| crystal | symmetry | system | method | remark | result | experiment |
|---|---|---|---|---|---|---|
| Hf1 O2 | Pca21 | -3% biaxial (001) strain at constant perpendicular cell length | HSE | - | calculated direct gap E_g,dir 6.198 eV | unstrained Hf1 O2 (monoclinic, P21/c): smallest direct gap = 5.61 eV (powder, 300 K, diffuse reflectance) |
| ε-Ag3Sn | Pmmn | - | HSE | - | near-Fermi-level density of states (DOS, window half-width ≈ 0.2 eV) 0.224 states/eV per atom | - |
| C3 Ti1 V1 W1 | P3m1 | (10-10)-plane biaxial strain: -0.5% | PET-OMAD-S (machine-learned potential) | without LO-TO splitting | highest-frequency Γ mode without LO–TO splitting 690 cm^-1 | - |
| Al2 La1 Mg1 Zn2 | P-3m1 | - | HSE | - | near-Fermi-level density of states (DOS, window half-width ≈ 0.2 eV) 0.390 states/eV per atom | - |
| BaCa2S3 | Immm | - | r²SCAN | - | electron effective mass 0.50 m_0 | - |
| ordered Hf0.5Zr0.5Ag5 | I4/mmm | - | rev-vdW-DF2 | - | near-Fermi-level density of states (DOS, window half-width ≈ 0.4 eV) 0.516 states/eV per atom | - |
| In1 La1 Mg2 Si1 | I4mm | - | PET-OMat-S (machine-learned potential) | - | formation energy from the elements -0.39 eV per atom | - |
| WV2 | Fd-3m | - | r²SCAN | - | volume 14.1 Å³ per atom | - |
| CaRhF6 | R-3 | - | N12 | doubtful: it includes the strain energy of another functional's geometry | formation energy from the elements -2.47 eV per atom | - |
| Co1 Rh2 Ti3 | P4/mmm | - | BEEF-vdW | doubtful | spin polarization P close to the Fermi level 8.83 % | - |
| AgCa2GaSe4 | I-42m | - | GW (G₀W₀@HSE06) | - | calculated E_g 2.89 eV | - |
| CrMn2Ga | Fm-3m | - | GGA-PBEsol | doubtful | lowest optical phonon frequency at Γ (imaginary shown as negative) 135.4 cm^-1 | - |
| Cu2YGaS4 | I-4 | - | GGA-PBEsol | without LO-TO splitting | highest-frequency Γ mode without LO–TO splitting 343 cm^-1 | - |
| ordered Ge0.125Si0.875C | F-43m | - | GFN1-xTB (tight binding) | - | electron effective mass 0.43 m_0 | - |
| Mo1 Si4 Ti1 | F222 | - | r²SCAN | - | electron-phonon mass enhancement parameter λ 0.261; mean free path l_e of conduction electrons at 300 K 9.988 nm | - |
| Cd4 S3 Se1 Te2 Zn2 | C2 | (001)-plane biaxial strain: -1.5% | r²SCAN | - | volume 26.5 Å³ per atom | - |
| O3 Ru1 Sb1 | R3c | at the lattice parameters of SbCrO3 | GGA-PBEsol | - | mean nearest-neighbor separation 2.068 Å; avg. NN distance at the Ru site (6 neighbors) 2.031 Å | - |
| Co1 Zr3 | Cmcm | sheared by +2.25% between the [010] and [001] axes | vdW-DF-cx | - | near-Fermi-level density of states (DOS, window half-width ≈ 0.2 eV) 1.233 states/eV per atom | - |
| Ti3SSe3Te2 | P3m1 | - | r²SCAN+D3(BJ) | - | lowest optical phonon frequency at Γ (imaginary shown as negative) 19.73 cm^-1 | - |
| ordered PbS0.5Se0.25Te0.25 | P4mm | - | WC | - | calculated direct gap E_g,dir 0.592 eV | - |
| Ag1 Cu2 S4 Sb1 | I-42m | - | B1WC | - | volume 20.3 Å³ per atom | - |
| Bi2 Ge1 Se4 | R3m | - | DFT-LDA | - | lowest optical phonon frequency at Γ (imaginary shown as negative) 38.43 cm^-1 | - |
| Bi1 Sc2 Se1 | R-3m | - | r²SCAN | - | formation energy from the elements -1.30 eV per atom | - |
| HgRh2NiC | P4/mmm | - | WC | - | near-Fermi-level density of states (DOS, window half-width ≈ 0.2 eV) 0.308 states/eV per atom | - |
| open-framework Si (Si24) | - | - | N12-SX | - | calculated direct gap E_g,dir 1.183 eV | smallest direct gap = 1.51 eV (single crystal, optical absorption) |
| TiV2Ru | Immm | - | DFT-LDA | - | calculated E_g 0.00 eV | - |
| otavite (CdCO3) | R-3c | at 6 GPa | GGA-PBEsol | without LO-TO splitting | highest-frequency Γ mode without LO–TO splitting 1425 cm^-1 | CdCO3 (R-3c) at ambient pressure: highest zone-centre phonon = 1393 cm⁻¹ (powder, Raman at ambient conditions) |
| Ca1 H6 Lu1 Na1 | P-6 | - | Hartree-Fock | without LO-TO splitting | highest-frequency Γ mode without LO–TO splitting 1292 cm^-1 | - |
| Al5As4Sb | I-4m2 | - | vdW-DF3-opt2 | - | calculated E_g 1.17 eV | - |
| omega-phase Nb | - | +3% strain applied along the [1-100] axis | DFT-LDA | without LO-TO splitting | highest-frequency Γ mode without LO–TO splitting 198 cm^-1 | - |
| Ga1 Nb1 O4 | C2/m | - | GGA-PBEsol | without LO-TO splitting | highest-frequency Γ mode without LO–TO splitting 904 cm^-1 | - |
| stannite Cu2HgSnSe4 | I-42m | sheared by +4.5% between the [001] and [110] axes | PET-MAD-S 1.6+D3(BJ) (machine-learned potential) | without LO-TO splitting | highest-frequency Γ mode without LO–TO splitting 227 cm^-1 | - |